{"formula": "CaLaCuSi3", "sg": "Fmmm", "case": "dilute P solute", "xc": "r²SCAN", "heat of solution of P [eV]": -1.33, "heat of solution of P at saturation [eV]": 0.90, "change of volume by one atom of P [Å³]": -4.5, "excess of the heat at saturation over that from the element [eV]": 2.23}
{"formula": "MgGa2Te2Se2", "sg": "C2, No. 5", "xc": "r2SCAN+rVV10", "shear modulus [GPa]": 19, "Young's modulus [GPa]": 49}
{"formula": "pre-perovskite PbTiO3", "sg": "I4/m", "xc": "r²SCAN", "shear modulus [GPa]": 42, "Young's modulus [GPa]": 105, "experimental value": "PbTiO3 (P4mm): Young's modulus = 81 GPa (298 K)"}
{"formula": "GeAs2Se4", "sg": "R-3m", "case": "Tl on Ge's site", "xc": "a hydrogen-like model (on r2SCAN+rVV10's band mass)", "remark": "a hydrogen-like estimate", "defect's acceptor level, above the valence-band top [eV]": 0.00, "defect's deepest level, from the nearer band edge [eV]": 0.00}
{"formula": "Ag16ZnBe7Si8Te32", "sg": "I-4", "xc": "HSEsol", "volume [Å³/atom]": 27}
{"formula": "LaNiO3", "sg": "Pnma", "xc": "r²SCAN", "volume [Å³/atom]": 11, "experimental value": "LaNiO3 (R-3c): volume = 11.25 Å³/atom (diffraction)"}
{"formula": "Mn2Ir", "sg": "P4/mmm", "xc": "r²SCAN", "formation energy [eV/atom]": -0.4}
{"formula": "RbAlTi3O8", "sg": "Cm, No. 8", "case": "(20-1) surface", "xc": "r²SCAN", "remark": "may be polar", "surface energy [J/m2]": 1.3}
{"formula": "pyrite-type CdSe2", "xc": "r²SCAN", "volume [Å³/atom]": 25}
{"formula": "ilmenite-type CoMnO3", "xc": "r²SCAN", "formation energy [eV/atom]": -1.7}
{"formula": "zincblende magnesium sulfide", "case": "Tl-for-Mg substitution", "xc": "the study of a defect (r2SCAN, against HSE06's band edges)", "defect's formation energy in mid-gap, under the growth that favours it [eV]": 0.63}
{"formula": "HfGe", "sg": "Fm-3m, No. 225", "xc": "r²SCAN", "formation energy [eV/atom]": -0.7}
{"formula": "Li3LuP2", "sg": "P-3m1, No. 164", "xc": "r2SCAN+rVV10", "volume [Å³/atom]": 15}
{"formula": "Ca3PI3", "sg": "I4132, No. 214", "xc": "PBEsol, at the ground state's structure", "estimated depth of Ce³⁺'s 5d level below the conduction band [eV]": 0.62}
{"formula": "Mn2Al2As", "sg": "C2/m, No. 12", "xc": "r²SCAN", "energy of the cheapest swap of two unlike atoms [eV]": 0.03}
{"formula": "ZnMnS2", "sg": "P3m1, No. 156", "xc": "r2SCAN+rVV10", "shear modulus [GPa]": 24, "Young's modulus [GPa]": 65}